1. wurtzite MgO, ε_biax = -1% in the (10-10) plane: rigid-ion Morse (force field) average volume per atom 12.0 Å³ per atom [experimental value: unstrained MgO (Fm-3m): volume 9.33 Å³/atom (298 K, diffraction)]